Benchmark for Ni(BrO4)2·6H2O (P-3)

Volume
- calculated, r2SCAN+rVV10: 8.95 Å³/atom
- lab: 10.04 Å³/atom (diffraction)